Simulation summary

- Ag2BaSiS4 (No. 121): the study of doping limits (r2SCAN, against HSE06's band edges) n-type Fermi-level limit below E_C 1.28 eV
- zinc blende InSb (No. 216): r2SCAN+rVV10 volume per atom 34.8 Å³/atom; vs experiment: volume = 33.98 Å³/atom (diffraction)